Simulation summary

* Ba2MnTcO6 in Pmn21, #31: r2SCAN+U mean atomic volume 15 Å^3/atom
* FeSbF8 in Cmme: DFT-PBE largest atomic magnetic moment 3.84 μ_B, saturation magnetization 0.00 T, energetic preference for ferromagnetism over the lowest-lying alternative ordering -199 meV per magnetic atom
* SrMnSi in P4/nmm, #129: DFT-PBE largest atomic magnetic moment 2.12 μ_B, saturation magnetization 0.00 T, abs((N_↑ − N_↓)/(N_↑ + N_↓)) at EF 0.0 %, energetic preference for ferromagnetism over the lowest-lying alternative ordering -3 meV per magnetic atom
* Pr2Fe2O3Se2 in I4/mmm, #139: PBEsol+DMFT at 600 K (remark: 4f levels left out) share of the density of states projected onto magnetic ions at the poorer edge of that gap 50 %
* SrH3BO4 in Cc, #9: r2SCAN+rVV10 mean atomic volume 9 Å^3/atom
* NaLaMn2O6 in R32, #155: r2SCAN+U formation energy per atom -2.4 eV/atom
* orthorhombic FeGaO3: r2SCAN+U magnetization M 0.0 μ_B/atom; vs experimental value: saturation moment per atom = 0.09 μB (orthorhombic Pc2_1n, ceramic, 5 K, vibrating sample magnetometry)
* RbCaAs in P4/nmm, #129: DD-r2SCANH with spin-orbit coupling theoretical bandgap energy 2.8 eV
* Ba3Sc4F18 in R3, #146, non-spin-polarized: DFT (r2SCAN) theoretical minimum direct energy gap 7.09 eV
* PbLuCuS3 in P21/m, #11: r2SCAN+rVV10 mean atomic volume 22 Å^3/atom
* Fe8H in I-4m2, #119: DFT (r2SCAN) largest atomic magnetic moment 2.85 μ_B, saturation magnetization 2.52 T, abs((N_↑ − N_↓)/(N_↑ + N_↓)) at EF 60 %, energetic preference for ferromagnetism over the lowest-lying alternative ordering 168 meV per magnetic atom
* Yb4Bi3 in I-43d, #220: r2SCAN+rVV10 (remark: the magnetic order is undecided) magnetization M 0.1 μ_B/atom
* Cs3AuSe2 in R-3c, #167, non-spin-polarized: DFT-PBE formation energy per atom -1.0 eV/atom
* Ac2Cu2O5 in Pbam, #55: DFT (r2SCAN) largest atomic magnetic moment 0.50 μ_B, saturation magnetization 0.00 T, energetic preference for ferromagnetism over the lowest-lying alternative ordering -87 meV per magnetic atom
* Sr4V3TcO12 in Im-3m, #229: r2SCAN+U theoretical bandgap energy 0.6 eV
* B2S2O9 in C2, #5: DFT-PBE formation energy per atom -1.6 eV/atom